At the PBE+D3(BJ) level, 1T-TaS2 (uniaxial ε_[1-100] = +1%, ε⊥ = 0) shows a density of states within about 0.2 eV of the Fermi level of 0.482 states/eV per atom, a mean Fermi velocity of 5.446 10⁵ m/s, an energy relative to the unstrained cell of 1.088 meV/atom and a uniaxial stress, positive in tension of 1.749 GPa. According to PBE+D3(BJ), TaMoAs2Cl2 (P-6m2) has a density of states within about 0.2 eV of the Fermi level of 0.624 states/eV per atom. At the DFT (LDA) level, InSn3 (Fm-3m) shows a density of states within about 0.2 eV of the Fermi level of 0.559 states/eV per atom. According to DFT (LDA), Hf4CN3 (Cmmm) has a density of states within about 0.2 eV of the Fermi level of 0.246 states/eV per atom. At the RPBE level, TiMoAl4 (Amm2) (+1% (010) biaxial strain) shows a density of states within about 0.2 eV of the Fermi level of 0.644 states/eV per atom. According to DFT-PBE, LiCd2Al2 (P4/nmm) (keeping the LiZn2Al2 lattice) (remark: doubtful) has a density of states within about 0.2 eV of the Fermi level of 0.292 states/eV per atom. According to DFT-PBEsol, HfSn2 (P6222) (+2.4% (0001) biaxial strain, out-of-plane dimension fixed) has a density of states within about 0.2 eV of the Fermi level of 0.434 states/eV per atom and a mean in-plane stress, positive in tension of 5.200 GPa. According to DFT-PBE, Pt (Fm-3m) has a density of states within about 0.2 eV of the Fermi level of 1.883 states/eV per atom and a mean Fermi velocity of 4.075 10⁵ m/s. According to DFT-PBE, GeSe2 (P-3m1) has a density of states within about 0.2 eV of the Fermi level of 0.314 states/eV per atom. At the r²SCAN+rVV10 level, FeCo2Ni (R-3m) shows a density of states within about 0.2 eV of the Fermi level of 1.035 states/eV per atom, a mean Fermi velocity of 2.814 10⁵ m/s, a spin polarisation near the Fermi level of -75.05 % and a largest spin moment on one atom of 2.789 μB. At the DFT-PBE level, Cu2Ni3Sn2 (Cm) (+2.4% biaxial strain in the (100) plane, other dimensions held) shows a density of states within about 0.2 eV of the Fermi level of 0.649 states/eV per atom, an energy relative to the unstrained cell of 12.86 meV/atom and a mean in-plane stress, positive in tension of 5.358 GPa. At the DFT-PBE level, Rb2Sn2H5Br (P4/mmm) (keeping the Rb2Pb2H5Br lattice) (remark: doubtful) shows a density of states within about 0.2 eV of the Fermi level of 0.057 states/eV per atom. At the LAK level, TaWTe4 (P-6m2) shows a density of states within about 0.2 eV of the Fermi level of 0.456 states/eV per atom. At the DFT (LDA) level, Pb (Fm-3m) shows a density of states within about 0.2 eV of the Fermi level of 0.494 states/eV per atom, a mean Fermi velocity of 14.15 10⁵ m/s, a Drude plasma energy (mean over directions) of 9.415 eV and a resistivity times mean free path, ρλ (mean over directions) of 8.035 10⁻¹⁶ Ω m². Experiment gives it a plasma energy of 7.36 eV (from a Drude fit to permittivity). According to SCAN, ordered Si0.5Ge0.5 (R-3m) (keeping the SiSn lattice) (remark: doubtful) has a density of states within about 0.2 eV of the Fermi level of 0.013 states/eV per atom. At the DFT (LDA) level, fcc Pd shows a density of states within about 0.2 eV of the Fermi level of 2.045 states/eV per atom, a mean Fermi velocity of 3.098 10⁵ m/s, a Drude plasma energy (mean over directions) of 7.692 eV and a resistivity times mean free path, ρλ (mean over directions) of 3.954 10⁻¹⁶ Ω m². Measurements on Pd (Fm-3m) find a plasma energy of 5.5 eV.